Within r2SCAN+rVV10, AlBO3 (C2/c) is found to have a modulus of rigidity of 193 GPa and a Young's modulus of elasticity of 468 GPa.

Within r²SCAN, W3NaC2N2 (P63/mmc) is found to have a modulus of rigidity of 163 GPa and a Young's modulus of elasticity of 401 GPa.

Hf3UC4 (Cmmm) was studied in r²SCAN, where its modulus of rigidity equals 160 GPa and its Young's modulus of elasticity equals 390 GPa.

Sc5SiSe4 (I4/m) was studied in r2SCAN+rVV10, where its modulus of rigidity equals 54 GPa and its Young's modulus of elasticity equals 133 GPa.

Within GGA-PBEsol, Mn6ZnB6 (Cmmm) is found to have a modulus of rigidity of 161 GPa and a Young's modulus of elasticity of 398 GPa.

ZrV(BO3)2 (R-3) was studied in r²SCAN, where its modulus of rigidity equals 75 GPa and its Young's modulus of elasticity equals 195 GPa.

Zr2Gd2O7 (Ama2) was studied in r²SCAN, where its modulus of rigidity equals 88 GPa and its Young's modulus of elasticity equals 224 GPa. In experiments on Zr2Gd2O7 (Fd-3m), the shear modulus is 92 GPa (ultrasonic pulse-echo). In experiments on Zr2Gd2O7 (phase not stated), the Young's modulus is 234.3 GPa (298 K).

Be3Ge2SiAs6 (I-42d) was studied in r2SCAN+rVV10, where its modulus of rigidity equals 60 GPa and its Young's modulus of elasticity equals 145 GPa.

Within r2SCAN+rVV10, TaPdBaKO6 (R3m) is found to have a modulus of rigidity of 62 GPa and a Young's modulus of elasticity of 162 GPa.

Within GGA-PBEsol, Hg4Ta13Ti3 (Pmm2) is found to have a modulus of rigidity of 46 GPa and a Young's modulus of elasticity of 125 GPa.

Th4Ba2LiRbCO3F12 (Cmmm) was studied in r2SCAN+rVV10, where its modulus of rigidity equals 50 GPa and its Young's modulus of elasticity equals 129 GPa.

Within r²SCAN, Al2Ta3Ti5B8C2 (P63/mmc) is found to have a modulus of rigidity of 190 GPa and a Young's modulus of elasticity of 446 GPa.